Computed values

According to GGA-PBE, Li₄NH (space group I4₁/a, No. 88) has an average volume per atom of 9.6 Å3/atom. When it is measured, the volume is 9.79 Å³/atom (293 K, diffraction).

According to GGA-PBE, CuAl (space group P6̄m2, No. 187) has an average volume per atom of 13.8 Å3/atom. Experiment gives CuAl (C2/m) a volume of 14.03 Å³/atom (diffraction).

According to vdW-DF-cx, Sn₂SSe (space group R3̄m, No. 166) has an average volume per atom of 26.1 Å3/atom.

At the r²SCAN level, In₃PAsSb (space group Cm, No. 8) shows an average volume per atom of 29.6 Å3/atom.

According to GGA-PBEsol, Na2NbNO6 (space group R32) (at 5 GPa) has an average volume per atom of 12.3 Å3/atom.

According to r2SCAN+D4, Bi2O2Se (space group I4/mmm) has an average volume per atom of 18.3 Å3/atom. Experiment gives it a volume of 18.49 Å³/atom (diffraction).

At the PET-OMAD-S (machine-learned potential) level, MnCo₂ (space group P3̄m1, No. 164) (at 5 GPa) shows an average volume per atom of 9.8 Å3/atom.

According to DFT-LDA, ScAlN₂ (space group R3̄m, No. 166) has an average volume per atom of 9.5 Å3/atom.

According to GGA-PBEsol, SnSiO4 (space group P21) (+3.6% uniaxial strain along [100]) has an average volume per atom of 15.1 Å3/atom.

At the PBE+U level, Cd4V2O7 (space group Cmce) shows an average volume per atom of 13.1 Å3/atom.

At the GGA-PBEsol level, MoFeNi₂ (space group Pmmm, No. 47) (+2% biaxial strain in the (001) plane) shows an average volume per atom of 12.0 Å3/atom.

At the SevenNet-l3i5 (machine-learned potential) level, FeMn₃Si₄ (space group R3, No. 146) shows an average volume per atom of 11.4 Å3/atom.

According to optB88-vdW, Zr₂Ni (space group I4/mcm, No. 140) has an average volume per atom of 18.2 Å3/atom. Experiment gives it a volume of 18.32 Å³/atom (diffraction).

At the rigid-ion Morse (force field) level, SnGe2SiO8 (space group P2/m) (+0.5% biaxial strain in the (001) plane) shows an average volume per atom of 9.8 Å3/atom.

According to PBE+D3(BJ), LiCuBr₂ (space group P4̄m2, No. 115) has an average volume per atom of 21.9 Å3/atom.

According to GGA-PBE, Zn₂SSe (space group P4̄m2, No. 115) (-1.5% biaxial strain in the (110) plane) has an average volume per atom of 21.6 Å3/atom.